LaHBrI (space group P-3m1), on the lattice of YHBrI / rev-vdW-DF2 / G_VRH: 21.87 GPa / modulus of elasticity (Hill average): 56.66 GPa / c11: 113.4 GPa / c12: 39.95 GPa / c13: 20.67 GPa
guanajuatite (Bi2Se3), uniaxially strained by +0.75% along [010] / PET-OMat-S (machine-learned potential) / atomic volume: 30 Å³/atom; vs experimental value: unstrained Bi2Se3 (Pnma): volume 28.11 Å³/atom (diffraction)
4H-GeC (space group P63mc), -3% uniaxial strain along [0001] / GW (G₀W₀@PBEsol) / calculated smallest direct gap: 3.739 eV
B3Al5As3Bi5 (space group R3m), on the lattice of B3Al5As3Sb5 / DFT-r2SCAN / mean distance to the closest neighbouring atom: 2.376 Å / mean distance d_avg of the 4 nearest atoms from the Bi site: 2.524 Å